How well do first-principles methods describe GaSe (P63mc)?

Volume
- calculated, DFT-PBE: 28.69 Å³/atom
- experiment: 24.41 Å³/atom (diffraction)